{"compound": "Zn4SSe2Te", "space_group": "P3m1", "method": "DFT-PBEsol", "remark": "without LO-TO splitting", "highest Γ-point phonon frequency [cm⁻¹]": 315}
{"compound": "K2Na2OSe", "space_group": "P4mm", "system": "-0.8% biaxial strain in the (100) plane", "method": "DFT (LDA)", "volume per atom [A^3/atom]": 20.5}
{"compound": "hexagonal YSi2", "system": "+3.6% strain along the [1-100] axis, no transverse cell relaxation", "method": "DFT-HSE06", "near-Fermi-level density of states (DOS, window half-width ≈ 0.2 eV) [states/eV per atom]": 0.554, "mean Fermi speed [10⁵ m/s]": 6.615, "tension-positive uniaxial stress [GPa]": 0.316}
{"compound": "chalcopyrite ZnGeP2", "space_group": "I-42d", "system": "+0.5% biaxial strain in the (110) plane", "measured": "unstrained ZnGeP2 (I-42d): volume = 20.05 Å³/atom (diffraction)", "method": "DFT-PBEsol", "volume per atom [A^3/atom]": 19.8}
{"compound": "Pb3Hg3SeTe5", "space_group": "Pmm2", "method": "DFT-PBEsol", "E_form [eV per atom]": -0.11}
{"compound": "NbSeS4", "space_group": "C2/c", "method": "r2SCAN+D3(BJ)", "E_form [eV per atom]": -0.52}
{"compound": "SrMgAu2Ga2", "space_group": "P-3m1", "method": "DFT-HSE06", "remark": "without LO-TO splitting", "highest Γ-point phonon frequency [cm⁻¹]": 222}
{"compound": "AlGaSe3", "space_group": "Cc", "method": "rMS-RPBEl", "electron effective mass m* [mₑ]": 0.27}
{"compound": "NaInS2", "space_group": "I-42d", "method": "TM", "remark": "doubtful: it relaxed to a cell whose proportions differ from the given one's by over 8%", "electron effective mass m* [mₑ]": 0.27}
{"compound": "Y3TaO7", "space_group": "Cmcm", "method": "DFT-HSE06", "calculated smallest valence-to-conduction band gap at the same k-point [eV]": 5.268}
{"compound": "1T-PtSe2", "space_group": "P-3m1", "measured": "volume = 20.18 Å³/atom (diffraction)", "method": "HSE06+D3(BJ)", "remark": "doubtful: it relaxed to a cell whose proportions differ from the given one's by over 8%", "volume per atom [A^3/atom]": 19.1}
{"compound": "full-Heusler CrCo2Al", "system": "under biaxial strain of +1% in the (001) plane", "method": "DFT (LDA)", "near-Fermi-level density of states (DOS, window half-width ≈ 0.2 eV) [states/eV per atom]": 1.084, "mean Fermi speed [10⁵ m/s]": 1.172, "spin polarization around the Fermi energy [%]": 96.92, "largest atomic spin magnetic moment [μ_B]": 1.400}
{"compound": "rock-salt CdS", "system": "+4.5% [001] uniaxial strain", "measured": "CdS (F-43m): highest zone-centre phonon = 246 cm⁻¹ (film, 4.1 nm, 100 K, in situ resonant Raman)", "method": "PET-OMAD-S (machine-learned potential)", "remark": "without LO-TO splitting", "highest Γ-point phonon frequency [cm⁻¹]": 169}
{"compound": "K", "space_group": "Im-3m", "system": "-1% biaxial strain in the (001) plane", "method": "DFT (LDA)", "ρλ figure of merit for basal-plane transport [10⁻¹⁶ Ω m²]": 19.05, "ρλ along the c-axis [10⁻¹⁶ Ω m²]": 19.07, "strain-induced change in total energy [meV per atom]": 0.351, "mean in-plane stress (negative in compression) [GPa]": -0.104}
{"compound": "CuCNS", "space_group": "P63mc", "system": "-1% biaxial strain in the (10-10) plane", "measured": "CuCNS (rhombohedral beta-CuCNS, R3m): smallest direct gap = 3.84 eV (film, UV-vis absorption)", "method": "SCAN0", "calculated smallest valence-to-conduction band gap at the same k-point [eV]": 4.411}
{"compound": "Ti3NbN", "space_group": "Pm-3m", "method": "PET-OMat-S (machine-learned potential)", "volume per atom [A^3/atom]": 14.7}